Computed values

1. HfCrP (P-62m), (10-10) surface, 22.7 Å film: r2SCAN meta-GGA (remark: doubtful) work function Φ 4.0 eV
2. (101) ThAsS surface (P4/nmm, no. 129), slab thickness = 10.7 Å: r2SCAN meta-GGA ⟨d_NN⟩ 2.836 Å, z_max − z_min of the slab's atomic positions 9.735 Å, minimum interatomic distance 2.661 Å
3. (101̄1) BaCa₂P₂ surface (P3̄m1, no. 164), slab thickness = 3.6 Å: r2SCAN meta-GGA electron affinity (EA) 1.6 eV
4. Zr₂CS MAX phase: DFT (PBEsol) atomic volume 15 Å^3/atom [experimental value: volume 15.12 Å³/atom (diffraction)]
5. InGa2Al2Sb5 (Cm), Si substituting for Ga (site 1 of 2), 1 in 6: rev-vdW-DF2 (remark: doubtful) substitution energy E_sub 1.0 eV
6. Ba2Pt5Si (I4mm), In substituting for Si, 1 in 4: HSE06 hybrid DFT (remark: doubtful: it includes the strain energy of another functional's geometry) substitution energy E_sub 1.9 eV
7. (112̄0) ScIn₂AlN₄ surface (R3m, no. 160), slab thickness = 4.7 Å: r2SCAN meta-GGA γ_surf 2.3 J/m2
8. KGeH3 (P21/m), Sn substituting for Ge, 1 in 6: r2SCAN meta-GGA substitution energy E_sub 0.4 eV
9. FeCo₄ (P6̄m2, no. 187): SevenNet-0 (machine-learned potential) formation energy 0.0 eV per atom
10. Al$_2$B$_5$N$_7$ (R3m), B-site Zn (site 2 of 5), 5% Zn: HSE06 hybrid DFT calculated largest energy gap near the Fermi level 2.956 eV, calculated HOMO-LUMO energy gap ΔE_HL 0.000 eV, net spin magnetic moment per cell 1 μB, maximum atom-resolved spin moment 0.208 μB
11. Ta₅Nb₃C₂N₂ (P3m1, no. 156), V(Nb)⁰ (site 2 of 3), calculated in a cell of 48 atoms: HSE06 hybrid DFT mean density of states in a window of roughly ±0.4 eV centred on E_F 0.325 states/eV per atom
12. Pd4SiP (I41/amd), (110) surface, 6.0 Å film: MS-PBEl (remark: doubtful: it includes the strain energy of another functional's geometry) γ_surf 1.0 J/m2
13. TaSn4S6Se4 (P3m1), As substituting for S (site 6 of 6), 1 in 18: r2SCAN meta-GGA mean density of states in a window of roughly ±0.4 eV centred on E_F 0.271 states/eV per atom
14. (100) In₂AlNAs₂ surface (I4̄m2, no. 119), slab thickness = 5.9 Å: HSE06 hybrid DFT IP 5.0 eV
15. CdMg5O6 (Cm): DFT-LDA calculated E_gap 2.1 eV
16. Al₂AsBi (I4̄2d, no. 122), Asᵢ⁰, 32-atom cell, μ_i = μ_i(pure element): HSE06 hybrid DFT (remark: doubtful: it includes the strain energy of another functional's geometry) formation energy E_f 2.6 eV